Formula	Space group	System	measured	Functional	Remark	Result
monoclinic InAlGa₂O₆	Cm, No. 8	-	-	DFT (PBEsol)	-	mass per unit volume 5.652 g/cc; avg. NN distance rNN 1.881 Å; unit-cell edge length a 12.42 Å; b 3.097 Å; unit-cell edge length c 5.921 Å; β (conventional cell) 103.3 °
alpha-Sr₂VO₄	-	point defect Fe_V, sublattice concentration 1/5	-	DFT (r2SCAN)	-	mean density of states in a window of roughly ±0.4 eV centred on EF 0.192 states/eV per atom; spin polarization ratio near the Fermi energy 76.69 %; total spin moment per cell 7.737 μ_B; maximum local spin moment 3.828 μ_B
monoclinic SnSi₂CGe₂	Cm, No. 8	-	-	DFT (PBE)	-	shortest interatomic distance d_min 1.905 Å
trigonal In₄Te₂SeS	P3m1, No. 156	point defect V_Te⁰ (site 1 of 2), cell size N_atoms = 32	-	PBE+D3(BJ)	-	average displacement of first-nearest-neighbor atoms away from the defect site -0.359 Å; maximum host-atom displacement 0.374 Å
ε-Fe2N-type W₂C	-	point defect B_C (site 1 of 2), sublattice concentration 1/9	-	DFT (PBEsol)	doubtful: it includes the strain energy of another functional's geometry	energy of substitution 0.0 eV
orthorhombic MgCd₂Te₃	Imm2, No. 44	-	-	PBE0@PBE	-	calculated largest eigenvalue gap in the neighborhood of the Fermi level 2.810 eV; calculated HOMO-LUMO energy gap ΔEHL 2.810 eV
C	-	freestanding sheet, +2% in-plane biaxial strain	-	hybrid DFT (HSE06)	-	calculated HOMO-LUMO energy gap ΔEHL 0.000 eV
PtCoO₂ delafossite	-	point defect Co_Pt⁰, cell size N_atoms = 28	-	DFT (PBEsol)	-	average displacement of first-nearest-neighbor atoms away from the defect site -0.088 Å; maximum host-atom displacement 0.088 Å
tetragonal Y₂TiAlN₄	P4̄2m, No. 111	-	-	AM05	-	mean density of states in a window of roughly ±0.4 eV centred on EF 0.312 states/eV per atom
β-Si₃N₄	P6₃/m, No. 176	-	formation enthalpy -828 kJ/mol, or -1.226 eV/atom (powder, 298.15 K, fluorine combustion calorimetry)	PBE+D3(BJ)	doubtful: it includes the strain energy of another functional's geometry	formation energy from the elements -1.2 eV per atom
hexagonal ZrBeSi	P6₃/mmc, No. 194	(112̄0) slab, 3.7 Å thin film	-	hybrid DFT (HSE06)	doubtful: the step to a band edge, which was taken from another method's bands, may not hold here	calculated E_gap 0.0 eV
rock-salt ZrN	Fm-3m	(110) surface, 9.6 Å film	ZrN (Fm-3m): work function 3.9 eV	DFT (PBE)	-	WF 2.7 eV